Computed values

Within DFT (r2SCAN), Li6Ir2Ga3 (R-3m) is found to have an average volume per atom of 13.7 Å3/atom.
Within r2SCAN+rVV10, cinnabar-type HgSe (P3$_1$21, #152) is found to have an average volume per atom of 26.1 Å3/atom. When HgSe (F-43m) is measured, the volume is 28.15 Å³/atom (diffraction).
Within DFT (r2SCAN), K$_3$PtAuC$_4$ (P6$_3$mc, #186) is found to have an average volume per atom of 26.4 Å3/atom.
Fe$_4$CoIr$_3$ (P4/mmm, #123) was studied in DFT-PBE, where its average volume per atom equals 13.1 Å3/atom.
Ti$_2$Mn$_4$Pd$_2$Au (I4/mmm, #139) was studied in DFT (r2SCAN), where its average volume per atom equals 15.4 Å3/atom.
Within DFT (r2SCAN), Cr2H5 (C2/c) is found to have an average volume per atom of 7.7 Å3/atom.
KAu$_2$SbP$_2$ (C2/c, #15) was studied in r2SCAN+rVV10, where its average volume per atom equals 23.8 Å3/atom.
Within DFT (r2SCAN), Ta$_2$W$_3$Si$_4$ (P2$_1$/c, #14) is found to have an average volume per atom of 14.8 Å3/atom.
LuMn6Sn6 (P6/mmm) was studied in DFT (r2SCAN), where its average volume per atom equals 19.0 Å3/atom.
Within r2SCAN+rVV10, RbPbCl$_3$ (R3c, #161) is found to have an average volume per atom of 33.4 Å3/atom.
Within r2SCAN+rVV10, Nb$_2$Pb$_{15}$S$_3$ (P$\bar{6}$m2, #187) is found to have an average volume per atom of 27.0 Å3/atom.
Ta$_3$Co$_8$Be$_3$ (Fm$\bar{3}$m, #225) was studied in DFT (r2SCAN), where its average volume per atom equals 11.4 Å3/atom.
Zr$_4$Co$_2$In$_5$ (P2/m, #10) was studied in DFT (r2SCAN), where its average volume per atom equals 20.3 Å3/atom.
Within r2SCAN+rVV10, the terbium indium telluride TbIn₄Te₅ (No. 156) is found to have an average volume per atom of 33.4 Å3/atom.
Within DFT (r2SCAN), ZnCo$_4$Fe$_3$O$_8$ (Pmm2, #25) is found to have an average volume per atom of 11.5 Å3/atom.
Within r2SCANh, ZnBe$_3$O$_4$ (P$\bar{4}$3m, #215) is found to have an average volume per atom of 8.0 Å3/atom.
ScAlSi2O7 (C2) was studied in DFT (r2SCAN), where its average volume per atom equals 10.4 Å3/atom.
NbF2 (P42/mnm) was studied in DFT (r2SCAN), where its average volume per atom equals 14.9 Å3/atom.
Within r2SCAN+rVV10, RbLiMn$_2$P$_2$ (P4mm, #99) is found to have an average volume per atom of 21.7 Å3/atom.
Within DFT-PBE, LiMg$_2$CoH$_4$ (I$\bar{4}$2m, #121) is found to have an average volume per atom of 9.2 Å3/atom.
D019 Fe$_3$Ge was studied in DFT-PBE, where its average volume per atom equals 12.0 Å3/atom. In the lab, it shows a volume of 12.21 Å³/atom (diffraction).
MnPdSn (F$\bar{4}$3m, #216) was studied in r2SCAN+rVV10, where its average volume per atom equals 19.6 Å3/atom.
Within DFT (r2SCAN), Li5CuO4 (P2/c) (no spin) is found to have an average volume per atom of 8.7 Å3/atom.
Cu2WSe4 (I-42m) was studied in DFT-PBE, where its average volume per atom equals 27.2 Å3/atom.